indium monoantimonide-I by PET-OMAD-S (machine-learned potential) → volume 34.6 Å³ per atom; vs experimental value: volume 34.12 Å³/atom (diffraction)
skippenite (Bi2Se2Te) (R-3m) by PBEsol+D3 → computed smallest direct gap 0.451 eV; vs experimental value: Bi2Se2Te (alloy, R-3m): band gap 0.25 eV (ARPES at 10-80 K)
FeLaSi (P4/nmm), neutral interstitial iron (Fe_i), 24-atom simulation cell by r2SCAN → density of states within about 0.4 eV of the Fermi level 0.779 states/eV per atom
SrSi2 (P4332), (001) surface, 8.2 Å film by PBE → work function 3.58 eV
GeSi2N4 (Pm), neutral nitrogen-site vacancy (V_N) (site 8 of 8), 28-atom simulation cell by PBE → mean outward shift of the defect site's first shell of neighbours -0.082 Å, largest shift of a host atom 0.146 Å
PdPtGe2 (Pmn21), (010) facet, 5.7 Å slab by LDA → computed band gap 0.00 eV
GaPt2Sb (Pmn21), (100) facet, 5.7 Å slab by WC → density of states within about 0.2 eV of the Fermi level 0.560 states/eV per atom
delta-WN (P-6m2), under +0.8% of biaxial strain in the (0001) plane by LDA → density of states within about 0.4 eV of the Fermi level 0.497 states/eV per atom
Sr2PbO4-type dicadmium stannate, (010) facet, 5.0 Å slab by PBEsol → surface energy 0.94 J/m²
RuTiO4 (Cmmm), (010) facet, 13.3 Å slab by r2SCAN → magnetic moment 0.33 μB per atom
Nb2SiC (P4/mmm) by PBE → density 6.619 g/cm³, mean distance to the nearest neighbour 2.417 Å, mean distance from C to its 6 nearest neighbours 2.420 Å, mean distance from Si to its 6 nearest neighbours 2.420 Å
CoFeLi2O4 (C2/m) by MACE-MPA-0 (machine-learned potential) → shear modulus (Hill average) 53.61 GPa, Young's modulus (Hill average) 136.3 GPa